Simulation summary

| crystal | symmetry | case | observed | theory | remark | result |
|---|---|---|---|---|---|---|
| CaCo3B2 | #191 | - | - | LDA | - | heat of formation -0.41 eV atom⁻¹ |
| Cd6SnO8 | #225 | - | - | HSE06 | - | calculated minimum direct band gap 1.443 eV |
| Sc2RuPt | #123 | (100) in-plane biaxial strain of +2% | - | PBEsol | - | strain energy per atom 12.29 meV/atom; average in-plane normal stress (+ tensile, − compressive) 5.846 GPa |
| CuAuSn | R-3m | - | - | PBEsol | without LO-TO splitting | ω_max(Γ) 200 cm^-1 |
| CaCdF4 | #141 | - | - | HSE06 | doubtful | m_h* (harmonic average over directions) 2.879 mₑ |
| ScAl2N3 | #44 | - | - | PBEsol | - | heat of formation -1.51 eV atom⁻¹ |
| ordered KMg0.5Zn0.5F3 | #225 | - | - | PBEsol | - | polycrystalline transverse sound velocity 3.359 km s⁻¹; θ_D from elastic constants 473.9 K |
| ScY2AlO6 | #12 | - | - | PBEsol | - | bulk modulus K 181 GPa |
| Ti5Rh4Al | #123 | - | - | r²SCAN+SOC | - | atomic volume 15.0 Å3/atom |
| ordered BaHf0.5Ti0.5RhSb2 | #21 | - | - | LDA | - | atomic volume 25.0 Å3/atom |
| MgLiVO4 | #63 | pressure: 10 GPa | MgLiVO4 (Cmcm) at ambient pressure: volume 10.80 Å³/atom (293 K, diffraction) | HSE06 | - | atomic volume 9.9 Å3/atom |
| SrCa2Ga | #99 | - | - | PBEsol | - | second-order elastic constant C13 17.78 GPa; second-order elastic constant C33 28.48 GPa; second-order elastic constant C44 18.32 GPa; free-carrier plasma energy averaged over all directions 3.317 eV; ħω_p,ab 3.330 eV; ω_p ∥ c 3.290 eV |
| ordered MoS1.5Se0.5 | #6 | - | - | rVV10 | - | heat of formation -0.87 eV atom⁻¹ |
| BaSr3Bi2O | #71 | - | - | PBEsol+D3 | - | calculated energy gap 0.64 eV |
| MnNiIrSn | #47 | - | - | PBEsol+SOC | - | calculated energy gap 0.00 eV |
| ordered Cd0.5Zn0.5Se0.25S0.75 | #5 | - | - | HSE06 | - | heat of formation -0.85 eV atom⁻¹ |
| CdPbF6 | #148 | +3% biaxial (0001) strain at constant perpendicular cell length | - | HSE06 | doubtful: it relaxed to a cell whose proportions differ from the given one's by over 8% | calculated energy gap 4.09 eV |
| Ta2HfSi2C5 | #156 | - | - | PET-MAD-S 1.6 (machine-learned potential) | - | heat of formation -0.18 eV atom⁻¹ |
| PdAu5 | Cmmm | - | - | EAM (force field) | without LO-TO splitting | ω_max(Γ) 140 cm^-1 |
| ZnLa3O | #221 | - | - | HSE12s | - | calculated energy gap 0.00 eV |
| NaBeP | #187 | - | - | AM05 | - | electron band mass 0.39 mₑ |
| ordered AlP0.4As0.4Sb0.2 | #119 | keeping the Ga5P2As2Sb lattice | - | TASK | - | calculated energy gap 1.62 eV |
| zinc blende MgSe | - | (110) in-plane biaxial strain of +2% | unstrained MgSe (zinc blende, F-43m): band gap 4.05 eV (300 K) | DD-r²SCANH | - | calculated energy gap 4.20 eV |
| Ti2MoAl3 | #65 | - | - | PET-MAD-S 1.6 (machine-learned potential) | - | minimum optical phonon frequency ω_min at the Γ point (imaginary modes negative) 196.9 cm^-1 |
| RhAg4 | #87 | -2.4% [001] uniaxial strain | - | HSE06 | without LO-TO splitting | ω_max(Γ) 167 cm^-1 |
| ZrGa2 | #191 | applied [0001]–[11-20] shear of +1.5% | - | HSE06 | - | density of states within about 0.2 eV of the Fermi energy 0.163 states/eV per atom; strain energy per atom 1.051 meV/atom; shearing stress 1.262 GPa |
| delafossite YCuO2 | #166 | - | YCuO2 (phase not stated): optical gap 3.5 eV | DD-RSH-CAM | - | calculated energy gap 4.93 eV |
| Cu2Co2PtNi | #123 | (001) in-plane biaxial strain of -1% | - | LDA | - | density of states within about 0.2 eV of the Fermi energy 1.205 states/eV per atom; spin polarization around the Fermi energy -65.11 %; highest spin moment of any atom 1.660 μB |
| TiAl2 | P2/m | - | - | r2SCAN | - | ρ(300 K) 19.1 μΩ-cm |
| Fe4Al3 | I4/mmm | - | - | PET-OMat-S (machine-learned potential) | without LO-TO splitting | ω_max(Γ) 368 cm^-1 |
| infinite-layer SrCuO2 | P4/mmm | +0.8% biaxial strain in the (001) plane | unstrained SrCuO2 (Cmcm): density 5.32 g/cm³ (single crystal, X-ray density); unstrained SrCuO2 (P4/mmm): a = 3.926, c = 3.432 Å (powder) | r2SCAN | - | a-axis lattice constant 3.937 Å; cell length c 3.435 Å; density ρ 5.713 g cm⁻³; average nearest-neighbor distance 2.129 Å; shortest bond length from Sr to its first coordination sphere 2.612 Å; distance from strontium to the furthest atom in its first coordination sphere 2.612 Å |
| VCr | #221 | - | - | r2SCAN | - | atomic volume 12.1 Å3/atom |